Calculated properties

[DFT (PBEsol)] moganite (silicon dioxide), biaxially strained by +1.5% in the (010) plane (remark: without LO-TO splitting): highest zone-center phonon frequency = 1175 cm⁻¹ [experiment: unstrained SiO2 (P42/mnm): highest zone-centre phonon = 966.2 cm⁻¹ (Raman)]
[DFT (r2SCAN)] lead diselenide (PbSe2) (No. 140), at a pressure of 1 GPa (remark: doubtful: the k-mesh, or the interpolation on it, may be too coarse; without LO-TO splitting): highest zone-center phonon frequency = 270 cm⁻¹
[HISS] molybdenum trisulphide (MoS3) (No. 74) (remark: without LO-TO splitting): highest zone-center phonon frequency = 473 cm⁻¹
[r2SCAN+rVV10] zinc tungstate (ZnWO4) (No. 88) (remark: without LO-TO splitting): highest zone-center phonon frequency = 897 cm⁻¹ [experiment: ZnWO4 (wolframite, P2/c): highest zone-centre phonon = 906.9 cm⁻¹ (298 K, highest Raman-active mode, Ag; infrared modes not listed, Raman spectroscopy)]